DFT results

formula & symmetry & case & experiment & method & result \\
\hline
PmPd₇As₂ & Fm3̄m, cubic & - & - & DFT (r2SCAN) & E_f -0.56 eV/atom \\
Ti(TeO₃)₂ & P2₁, monoclinic & - & - & r2SCAN+rVV10 & mean refractive index change per unit pressure 34.33 10⁻³ per GPa; highest photoelastic stress coefficient 30.83 per TPa; max. AOFM for longitudinal acoustic waves 89.10 10⁻¹⁵ s³/kg; largest Brillouin scattering figure of merit n⁷p²/ρv 1433.4 10⁻⁹ m² s/kg \\
TiV2O4 & Fd-3m & gap: HSE06, wavelength: 589, thickness: 30 & - & r2SCAN+U with independent particles and HSE06's gap, at long wavelengths & static refractive index in the independent-particle approximation 2.48; long-wavelength birefringence in the independent-particle approximation 0.011 \\
orthorhombic PbHfO₃ & Pbam, orthorhombic & - & band gap 3.4 eV (perovskite, optical measurement) & hybrid DFT (HSE06) & calculated bandgap 3.82 eV \\